First-principles data

| compound | space group | system | method | remark | theoretical lowest direct bandgap [eV] | experiment |
|---|---|---|---|---|---|---|
| rhombohedral RbSe2Tb | #166 | - | vdW-DF-cx | 4f levels left out | 2.52 | - |
| IrS2 | Pnma | - | r²SCANh | - | 1.34 | optical gap 0.9 eV (orthorhombic, polycrystal, p-type) |
| Rb3Sb2Br9 | P-3m1 | - | HSE06+D3 | - | 2.29 | optical gap 2.48 eV (at an unstated temperature) |
| PbCrO4 | P21/c | on the r2SCAN structure | TASK | - | 2.44 | band gap 2.3 eV (monazite, monoclinic P21/n, optical absorption) |
| terbium iron garnet (TbIG) | - | - | r²SCAN+U | 4f levels left out | 2.32 | - |
| SrSn2Se4 | Fdd2 | - | PBE0 | it relaxed far from the starting structure | 2.73 | - |
| orthorhombic thallium lead triiodide | #63 | cell and ions relaxed in r2SCAN+rVV10 | PBE0 | - | 3.43 | optical gap 2.17 eV (at an unstated temperature, by optical absorption, on a single crystal) |
| orthorhombic LuPrSe3 | #63 | cell and ions relaxed in r2SCAN+rVV10 | PBE0 | 4f levels left out | 2.23 | - |
| monoclinic B12H10O24Zn | #14 | cell and ions relaxed in r2SCAN+rVV10 | G₀W₀@r²SCAN, plus r²SCAN's shift by spin-orbit coupling | - | 9.51 | - |
| rock-salt yttrium mononitride | #225 | - | B3LYP | - | 2.06 | smallest direct gap 1.45 eV (powder, optical absorption edge) |
| pyrite-type platinum diarsenide | - | r2SCAN-optimized structure | DD-r²SCANH | - | 1.27 | - |
| orthorhombic Cs2Hg3S4 | #72 | - | PBE0 | - | 3.50 | band gap 2.8 eV |